| compound | space group | case | experiment | method | remark | volume [Å^3/atom] |
|---|---|---|---|---|---|---|
| tetragonal NbNiSi | P4/nmm, tetragonal | - | - | SevenNet-0 (machine-learned potential) | - | 15.6 |
| wurtzite indium phosphide | P6_3mc, hexagonal | - | InP (F-43m): volume = 25.41 Å³/atom (diffraction) | GFN1-xTB (tight binding) | - | 26.7 |
| trigonal MgCdZnO3 | P3m1, trigonal | - | - | MACE-MPA-0+D3(BJ) (machine-learned potential) | - | 13.4 |
| tetragonal Ag2PdH4 | I4/mmm, tetragonal | - | - | DFT (LDA) | - | 9.8 |
| monoclinic La2Fe2AlB2 | C2/c, monoclinic | - | - | DFT-PBE | - | 16.0 |
| Laves phase KBi2 | - | +2.4% (001) biaxial strain | - | DFT-PBEsol | doubtful: the k-mesh, or the interpolation on it, may be too coarse | 35.5 |
| tetragonal Ru2CoPtSi8 | P4mm, tetragonal | - | - | MACE-MPA-0 (machine-learned potential) | - | 14.8 |
| SnSiO4 | Pmn21 | - | - | PET-MAD-S 1.6 (machine-learned potential) | - | 9.9 |
| trigonal PtTeSe | P3m1, trigonal | - | - | PBE+D3(BJ) | - | 21.7 |
| CuAu-I-type MnNi | - | - | volume = 11.89 Å³/atom (diffraction) | DFT-r2SCAN | doubtful: it relaxed to a cell whose proportions differ from the given one's by over 8% | 12.0 |
| PtAg | P-6m2 | - | - | DFT-PBEsol | - | 15.6 |
| m-hafnium oxide | - | - | volume = 11.53 Å³/atom (diffraction) | DFT (LDA) | - | 11.0 |